{"formula": "omega-phase Ti", "experiment": "Ti (P63/mmc): volume = 17.66 Å³/atom (diffraction)", "xc": "vdW-DF3-opt1", "volume [Å³/atom]": 16.5}